{"compound": "rock-salt NaCl", "method": "DFT-PBE", "volumetric mass density [g cm⁻³]": 2.113, "mean nearest-neighbour distance [Å]": 2.842, "a-axis length [Å]": 5.685, "mean Na-site bond distance (CN = 6) [Å]": 2.842, "experiment": "density 2.2 g/cm³ (rock salt, 290 K), a = 5.64 Å (cubic)"}
{"compound": "LaOs4Bi12", "space_group": "Im-3", "method": "DFT-PBE", "volumetric mass density [g cm⁻³]": 11.91, "mean nearest-neighbour distance [Å]": 2.796, "a-axis length [Å]": 9.832, "mean Bi-site bond distance (CN = 4) [Å]": 2.970}
{"compound": "Be2SeSO2", "space_group": "No. 160", "method": "DFT-PBEsol", "volumetric mass density [g cm⁻³]": 3.773, "mean nearest-neighbour distance [Å]": 1.883, "a-axis length [Å]": 3.278, "cell parameter along the c axis [Å]": 22.85, "mean Be-site bond distance (CN = 3) [Å]": 2.125}
{"compound": "In7GaWSe7", "space_group": "P3m1", "method": "r²SCAN+rVV10", "volumetric mass density [g cm⁻³]": 6.068, "mean nearest-neighbour distance [Å]": 2.601, "a-axis length [Å]": 3.800, "cell parameter along the c axis [Å]": 35.23, "mean W-site bond distance (CN = 3) [Å]": 2.549}
{"compound": "Fe2CoMn", "space_group": "No. 123", "method": "DFT-PBEsol", "volumetric mass density [g cm⁻³]": 9.414, "mean nearest-neighbour distance [Å]": 2.411, "a-axis length [Å]": 3.421, "cell parameter along the c axis [Å]": 3.399, "mean Mn-site bond distance (CN = 12) [Å]": 2.414}
{"compound": "GeSc2Te4", "space_group": "No. 119", "method": "DFT-PBE", "volumetric mass density [g cm⁻³]": 5.461, "mean nearest-neighbour distance [Å]": 2.911, "a-axis length [Å]": 5.910, "cell parameter along the c axis [Å]": 11.71, "mean Sc-site bond distance (CN = 6) [Å]": 2.938}
{"compound": "Hg2BeS2Se", "space_group": "No. 119", "method": "DFT-PBEsol", "volumetric mass density [g cm⁻³]": 6.924, "mean nearest-neighbour distance [Å]": 2.376, "a-axis length [Å]": 3.875, "cell parameter along the c axis [Å]": 17.67, "mean Be-site bond distance (CN = 4) [Å]": 2.189}
{"compound": "C", "space_group": "No. 166", "system": "relaxed from R-3m polymorph 1", "method": "rev-vdW-DF2", "volumetric mass density [g cm⁻³]": 2.217, "mean nearest-neighbour distance [Å]": 1.425, "a-axis length [Å]": 2.468, "cell parameter along the c axis [Å]": 20.46, "smallest separation between any carbon atom and another atom [Å]": 1.425, "experiment": "C (phase not stated): density 2.25 g/cm³ (black form)"}
{"compound": "HfZr2TiN4", "space_group": "No. 10", "method": "DFT-PBE", "volumetric mass density [g cm⁻³]": 8.442, "mean nearest-neighbour distance [Å]": 2.229}
{"compound": "Ti4S3SeTe4", "space_group": "No. 156", "method": "rev-vdW-DF2", "volumetric mass density [g cm⁻³]": 5.119, "mean nearest-neighbour distance [Å]": 2.556, "a-axis length [Å]": 3.578, "cell parameter along the c axis [Å]": 25.66, "mean Ti-site bond distance (CN = 6) [Å]": 2.616}
{"compound": "Cu3Au-type Au3Li", "method": "DFT-PBEsol", "volumetric mass density [g cm⁻³]": 15.41, "mean nearest-neighbour distance [Å]": 2.835, "a-axis length [Å]": 4.009, "mean Li-site bond distance (CN = 12) [Å]": 2.835, "experiment": "a = 3.973 Å (diffraction)"}
{"compound": "YIn2N3", "space_group": "Immm", "method": "DFT-PBE", "volumetric mass density [g cm⁻³]": 7.314, "mean nearest-neighbour distance [Å]": 2.352, "a-axis length [Å]": 3.384, "unit-cell edge length b [Å]": 4.857, "cell parameter along the c axis [Å]": 9.960, "mean In-site bond distance (CN = 6) [Å]": 2.381}
{"compound": "PbInO3", "space_group": "Pm-3m", "method": "DFT-PBEsol", "volumetric mass density [g cm⁻³]": 8.572, "mean nearest-neighbour distance [Å]": 2.249, "a-axis length [Å]": 4.154, "mean In-site bond distance (CN = 6) [Å]": 2.077}
{"compound": "CoPtNi2", "space_group": "No. 65", "method": "DFT-PBEsol", "volumetric mass density [g cm⁻³]": 13.10, "mean nearest-neighbour distance [Å]": 2.544, "a-axis length [Å]": 5.088, "unit-cell edge length b [Å]": 7.128, "cell parameter along the c axis [Å]": 2.597, "mean Co-site bond distance (CN = 12) [Å]": 2.554}
{"compound": "La2V2O7", "space_group": "No. 227", "method": "DFT-PBEsol", "volumetric mass density [g cm⁻³]": 6.036, "mean nearest-neighbour distance [Å]": 2.027, "a-axis length [Å]": 10.27, "mean La-site bond distance (CN = 2) [Å]": 2.223}
{"compound": "CrMoC2", "space_group": "No. 123", "method": "DFT-PBE", "volumetric mass density [g cm⁻³]": 7.332, "mean nearest-neighbour distance [Å]": 2.117, "a-axis length [Å]": 3.033, "cell parameter along the c axis [Å]": 4.233, "mean Cr-site bond distance (CN = 6) [Å]": 2.135}